Fe2B2O5 (P-1) by r2SCAN+U => volume 10 A^3/atom
Cs2AuInF6 (Fm-3m) by r²SCAN => theoretical density 6.04 g/cm^3, energy above the convex hull of competing phases 137 meV atom⁻¹, E_coh per atom 3.68 eV atom⁻¹
RbHgAs (P6_3/mmc) by r²SCAN => ΔEf -0.5 eV atom⁻¹
KAg2ZrF8 (P-1) by r²SCAN => volume 16 A^3/atom
KLu2AuO4 (P-3m1), gap: HSE06, wavelength: 589, thickness: 500 by r2SCAN+rVV10 => calculated Kane energy at the minimum direct band gap 4.37 eV
Rb2PtI6 (Fm-3m) by HSEsol => volume 39 A^3/atom; vs experiment: volume 39.20 Å³/atom (diffraction)
RbCaCl3 (P4/mmm) by r2SCAN+rVV10 => ΔEf -2.6 eV atom⁻¹
(ClO2F)(ClF) (P1) by derived from diffusion Monte Carlo on cohesion (with LDA's fixed nodes, against r2SCAN+rVV10) => DMC lowering of the cohesive energy 0.33 eV atom⁻¹
Rb2LiScSb2 (Pccm) by HSE06 => calculated smallest direct band-gap energy Eg,dir 1.49 eV
CoFeF6 (P2_1/c) by r2SCAN+U => magnetic moment 0.0 Bohr magnetons per atom
Be7B2C3 (R3m) by PBE => volume 7 A^3/atom
LuCo2InO6 (Pmc21) by r²SCAN => shear modulus 108 GPa, E 279 GPa
LuMnRu2 (Fm-3m) by r²SCAN => theoretical density 11.36 g/cm^3, energy above the convex hull of competing phases 140 meV atom⁻¹, E_coh per atom 5.21 eV atom⁻¹, density of states at the Fermi energy 0.75 per eV per atom
URh2Ge2 (P4/nmm) by r²SCAN => highest magnetic moment on any atom 2.41 Bohr magnetons, μ0M 0.00 T, modulus of the electron spin polarization P(EF) 0.0 %, E(lowest non-FM order) − E(FM) -33 meV per magnetic atom
BaNi2V2O8 (R-3) by r2SCAN+U => magnetic moment 0.0 Bohr magnetons per atom
KMgSb (P4/nmm) by r²SCAN => compression modulus 25 GPa
NaMnBi (P4/nmm) by r²SCAN => ΔEf -0.4 eV atom⁻¹
SrCu3O4 (P4/mmm) by r2SCAN+rVV10 => theoretical density 5.46 g/cm^3, energy above the convex hull of competing phases 43 meV atom⁻¹, E_coh per atom 4.56 eV atom⁻¹
AcMnGe (P4/nmm) by r²SCAN => r2SCAN saturation magnetization μ_0M_s 0.00 T
Li2FeAlO4 (I-42m) by r²SCAN => theoretical density 3.21 g/cm^3, E_coh per atom 5.22 eV atom⁻¹
LiV2H4 (C2/m) by r²SCAN => volume 8 A^3/atom
vacancy-ordered double perovskite K2PdCl6 (Fm-3m) by r²SCAN => ΔEf -1.4 eV atom⁻¹; vs experiment: formation enthalpy -1188 kJ/mol, or -1.368 eV/atom (298 K)
Ba2SeBr3 (P-1) by rev-vdW-DF2 (remark: the crystal is unstable) => energy required to release solid Br 1.26 eV per Br atom
GdZrTaB6 (P63/mmc) by r²SCAN => volume 10 A^3/atom